Crystal, Symmetry, Case, Method, Remark, Calculated minimum direct band gap [eV], measured
HfSiC2, P3m1, -1% uniaxial strain along [0001], PBEsol, -, 1.438, -
CdVAsO6, "P-1, No. 2", -, PBEsol0, -, 3.688, -
2H-CuGaO2, -, +2% biaxial strain parallel to (0001), GW (G0W0@PBE), -, 2.587, "CuGaO2 (Pna21): optical gap 1.47 eV (at an unstated temperature, by diffuse reflectance, on a powder)"
ordered GaTe0.5Se0.5, "R3m, No. 160", -, SCAN, -, 0.574, "GaTe0.5Se0.5 (alloy, monoclinic, C2/m): band gap 1.8 eV (nanostructure, photoluminescence)"
Sr6CN2Te, "P4/mmm, No. 123", -, HSE06, -, 0.643, -
ZrTiO4, I-4m2, +3% uniaxial strain along [001], GW (G0W0@PBEsol), -, 4.217, "unstrained ZrTiO4 (alloy, Pbcn): band gap 3.65 eV (diffuse reflectance at room temperature)"
CsCu2I3, Cmcm, +2.25% biaxial strain in the (010) plane, HSE06, -, 3.441, -
CaMg2Sb2, "P-3m1, No. 164", +1% axial strain in the [11-20] direction, GW (G0W0@LDA), -, 1.866, -
ordered Ga0.875Al0.125P, "P3m1, No. 156", "-3% biaxial strain parallel to (0001), zero out-of-plane strain", PBEsol, -, 1.782, -
In3Al2BN6, P3m1, -, LAK, -, 1.174, -
CuGaW2O8, "C2/c, No. 15", +1% biaxial strain parallel to (100), PBEsol, -, 0.862, -
Sc5Al2N7, "R-3m, No. 166", +1.5% biaxial strain parallel to (0001), PBE, doubtful: the gap is so narrow that the bands may be crossed or inverted, 1.205, -